DFT results

MgCdS2 [P3m1], (11-20) surface, 10.2 Å film | HSE06@PBE | calculated electronic band gap 3.32 eV
Sn₂ZnO₃ [P2₁/m], two-dimensional crystal, 2-layer | HSE06@PBE | calculated electronic band gap 1.84 eV
GeSi₂ [P3m1] | HSE06 | calculated electronic band gap 1.12 eV
Al₅InTe₃Se₃, two-dimensional crystal | LAK | calculated electronic band gap 2.32 eV
α-mercuric iodide, two-dimensional crystal, 3-layer | HSE06 | calculated electronic band gap 2.22 eV; vs observed: bulk HgI2 (P42/nmc): band gap 2.13 eV (300 K)
MgZnO₂(100) surface [Pmn2₁], t_film = 8.2 Å | HSE06@PBE | calculated electronic band gap 3.92 eV; vs observed: Mg0.5Zn0.5O (alloy): band gap 4.5 eV (film, metastable solid solution)
rock-salt LiCl [Fm-3m] | r²SCANh | calculated electronic band gap 7.85 eV; vs observed: band gap 9.4 eV
Si7Ge [R3] | GFN1-xTB (tight binding) | calculated electronic band gap 0.00 eV
BaPbAlTaO₆ [F4̄3m] | GW (G0W0 from PBE) | calculated electronic band gap 4.55 eV
InGa₂PSbAs [P1] | LDA | calculated electronic band gap 0.18 eV
HfZr₃Se₈ [P3̄m1], two-dimensional crystal, 2-layer | HSE06@PBE | calculated electronic band gap 1.11 eV
PdPtSbI(112̄0) surface [P3m1], t_film = 8.5 Å | PBEsol | calculated electronic band gap 0.00 eV
PdAuSn₂, (101̄0) surface slab, thickness ≈ 15 Å | PBEsol | calculated electronic band gap 0.00 eV
KTlI2 [P4/mmm], (110) surface, 15.3 Å film | PBE | calculated electronic band gap 2.46 eV
Al₂NP(112̄0) surface [P3m1], t_film = 3.5 Å | revPBE | calculated electronic band gap 2.67 eV
PbSnSb₂(112̄0) surface [R3m], t_film = 4.1 Å | LDA | calculated electronic band gap 0.00 eV
WMoO₄ [Cm], two-dimensional crystal, 3-layer | PBE | calculated electronic band gap 0.89 eV
B1 potassium iodide(001) surface, t_film = 10.5 Å | LDA | calculated electronic band gap 3.84 eV; vs observed: bulk KI (Fm-3m): band gap 6.3 eV
SnPtS4, sheet | WC | calculated electronic band gap 1.22 eV
Li₂PdO₂(010) surface [Immm], t_film = 5.7 Å | HSE06@PBE | calculated electronic band gap 3.03 eV
LiAgF₂ [I4̄2d] | GW (G0W0 from PBE) | calculated electronic band gap 3.80 eV
SnSiO₄(010) surface [Cmmm], t_film = 12.9 Å | MS2 | calculated electronic band gap 1.78 eV
CoNi₂Cu₂(110) surface [I4/mmm], t_film = 5.2 Å | PBEsol | calculated electronic band gap 0.00 eV
ZrO2 [P42/nmc], (100) surface, 16.3 Å film | HSE06 | calculated electronic band gap 5.00 eV; vs observed: bulk ZrO2 (tetragonal, P42/nmc): band gap 5.8 eV
AgGaNBr [R3m], (11-20) surface, 6.7 Å film | HSE06 | calculated electronic band gap 1.93 eV
In₅PAs₄(100) surface [I4̄m2], t_film = 4.3 Å | LDA | calculated electronic band gap 1.43 eV
Ge5Si [I-4m2], (100) surface, 6.1 Å film, hydrogen-capped | PBE0@PBE | calculated electronic band gap 2.62 eV
cubic barium zirconate | RPBE | calculated electronic band gap 3.22 eV; vs observed: band gap 4.97 eV (powder, 295 K, diffuse reflectance)
PbSnSe₂(100) surface [P4/nmm], t_film = 8.7 Å | PBE | calculated electronic band gap 0.84 eV
Pb₂GeSi₃C₆ [P31m] | HSE06@PBE | calculated electronic band gap 2.07 eV
LaYO3 [P21/m] | PBE0 | calculated electronic band gap 6.24 eV
Au, (311) film, about 12 Å thick | PBE | calculated electronic band gap 0.00 eV